crystal & symmetry & case & functional & remark & result & expt. \\
\hline
Zr2GaC & C2/m & - & AM05 & - & calculated energy gap 0.00 eV & - \\
Lu2RuNi3 & R-3m & -2.4% biaxial strain in the (10-10) plane & HSE06 & - & lowest ω$_{opt}$(Γ) (< 0 if imaginary) 93.42 1/cm & - \\
NaBaLaI$_{6}$ & P3 & - & r²SCAN+D3(BJ) & doubtful & hole effective mass (harmonic mean over directions) 1.578 mₑ & - \\
ZrRuTe & F-43m & +2.4% uniaxial strain along [111] & PBEsol & - & strain-induced change in total energy 5.960 meV atom⁻¹; applied uniaxial stress (σ > 0 for tension) 3.885 GPa & - \\
SrMg2TeO6 & R-3 & - & HSE06 & without LO-TO splitting & maximum zone-center phonon frequency (no LO-TO splitting) 767 1/cm & - \\
Hf5Co3 & P4/mmm & - & vdW-DF-cx & - & formation energy -0.31 eV/atom & - \\
LiBSiS$_{4}$ & I$\bar{4}$ & - & PBEsol on HSE06 bands+SOC & - & orientation-averaged electron mobility at 300 K 177.1 cm²/Vs; μ$_{e}$ in the basal plane at 300 K 159.9 cm²/Vs; electron mobility μ$_{e}$ in the c direction at 300 K 211.5 cm²/Vs; p-type carrier mobility at 300 K (orientational average) 95.39 cm²/Vs; basal-plane μ$_{p}$ at 300 K 82.65 cm²/Vs; μ$_{h}$ along c at 300 K 120.9 cm²/Vs & - \\
CdMg2Zn2S2Te3 & Cm & - & r2SCAN & - & mean high-frequency relative permittivity 5.905; orientationally averaged refractive index in the long-wavelength limit 2.430 & - \\
ordered Zr$_{0.25}$Hf$_{0.75}$C & Cmmm & - & PBEsol & - & density of states within about 0.2 eV of the Fermi energy 0.144 states/eV per atom & - \\
NaK$_{2}$F$_{3}$ & I4/mmm & - & RPA@r²SCAN & - & formation energy -2.89 eV/atom & - \\
TiNb$_{2}$Si$_{2}$ & P4/mbm & - & r²SCAN-L & - & density of states within about 0.2 eV of the Fermi energy 0.273 states/eV per atom & - \\
TlHgInCl$_{6}$ & P312 & - & PET-MAD-S 1.6 (machine-learned potential) & - & lowest ω$_{opt}$(Γ) (< 0 if imaginary) 24.66 1/cm & - \\
Sc$_{2}$AsPO$_{6}$ & R3m & - & HSE06 & - & calculated direct band gap 5.026 eV & - \\
ordered ZnSe$_{0.5}$Te$_{0.5}$ & I$\bar{4}$2d & - & LDA & - & hole effective mass (harmonic mean over directions) 0.222 mₑ; modulus of rigidity (Hill average) 28.66 GPa; E$_{VRH}$ 74.59 GPa; elastic stiffness coefficient c$_{11}$ 86.93 GPa; elastic stiffness coefficient c$_{12}$ 50.20 GPa & - \\
Ag2CdGeS4 & I-4 & +1.5% biaxial strain in the (001) plane & HSE06 & - & calculated energy gap 1.96 eV & unstrained Ag2CdGeS4 (Pna21): band gap 2.32 eV (UV/vis/NIR diffuse reflectance) \\
ordered Sr$_{0.25}$Ca$_{0.75}$O & Pm$\bar{3}$m & +1% biaxial strain parallel to (001) & rigid-ion Morse (force field) & - & strain-induced change in total energy 2.223 meV atom⁻¹; average in-plane stress (tensile positive) 2.390 GPa & - \\
ordered GeTe$_{0.5}$Se$_{0.5}$ & Pm & - & r²SCAN0 & doubtful: it includes the strain energy of another functional's geometry & mixing enthalpy with respect to R3m GeTe and R3m GeSe 21.15 meV atom⁻¹ & - \\
Nb2CSb & R-3m & - & MS1 & - & calculated energy gap 0.00 eV & - \\
Y$_{3}$GeTe$_{2}$ & C2/m & - & r2SCAN & - & density of states within about 0.4 eV of the Fermi energy 0.331 states/eV per atom & - \\
InAl3P4 & Pmm2 & - & PBEsol & - & V/N 21.6 Å^3/atom & - \\
AgScPbO4 & I-4 & - & MS1 & - & formation energy -1.43 eV/atom & - \\
HfIrCu & Cmcm & - & HSE06 & without LO-TO splitting & maximum zone-center phonon frequency (no LO-TO splitting) 232 1/cm & - \\
Sn2GeSi & Fmm2 & -0.5% biaxial strain in the (100) plane & r2SCAN & - & V/N 29.2 Å^3/atom & - \\
W2MoC2Si & Cm & - & LDA & - & density of states within about 0.2 eV of the Fermi energy 0.252 states/eV per atom & - \\